DFT results

| formula | symmetry | case | theory | theoretical band gap [eV] | measured |
|---|---|---|---|---|---|
| YBO<sub>2</sub>Se | Cmc2<sub>1</sub> | - | DSH | 4.3 | band gap 3.45 eV (optical) |
| BaTaNbO<sub>6</sub> | Cm | +0.75% [001] uniaxial strain | PBEsol | 3.6 | - |
| Y<sub>2</sub>BiO<sub>2</sub> | I4/mmm | +4.5% [100] uniaxial strain | AM05 | 0.0 | unstrained Y2BiO2 (I4/mmm): band gap 0 eV (a metal, no gap) |
| BaCa2P2 | P-3m1 | -1.5% uniaxial strain along [11-20] | r²SCANh | 2.3 | - |
| Pb<sub>3</sub>SnSTe<sub>3</sub> | R3m | +1% [0001] uniaxial strain | AM05 | 0.2 | - |
| gamma'-molybdenum monocarbide | - | - | HSE06 | 0.0 | MoC (phase not stated): band gap 0 eV (a metal, no gap) |
| MgCd<sub>2</sub>HgSeTe<sub>3</sub> | Cm | - | M11 | 5.5 | - |
| Sc<sub>2</sub>SnSe<sub>4</sub> | Fd-3m | keeping the Sc<sub>2</sub>GeSe<sub>4</sub> lattice | HSE06 | 0.9 | - |
| Hf<sub>2</sub>V<sub>2</sub>W<sub>3</sub> | R-3m | keeping the Ti<sub>2</sub>V<sub>2</sub>W<sub>3</sub> lattice | HSE06 | 0.0 | - |
| Cu<sub>2</sub>GeSTeSe | P2<sub>1</sub> | - | HSE06 | 0.8 | - |
| Cu2Zn3 | R-3m | - | HSE06 | 0.0 | - |
| Sr2RhGaN | P4/mmm | - | HSE06 | 0.0 | - |
| ordered Ge<sub>0.5</sub>Si<sub>0.5</sub>C | R3m | at 10 GPa | HSE06 | 1.0 | - |
| magnesium sulphide (MgS) | P4<sub>2</sub>/mnm | - | optB88-vdW | 3.3 | - |
| LT-zirconium(IV) molybdate | - | +1% [001] uniaxial strain | DD-RSH-CAM | 6.4 | - |
| NaLa<sub>2</sub>TaS<sub>6</sub> | P2<sub>1</sub>/c | - | M06 | 2.8 | - |